| Compound | Symmetry | Functional | Optical dielectric constant | lab value |
|---|---|---|---|---|
| BN | F-43m | PBE+D3 | 4.60 | electronic permittivity = 4.46 |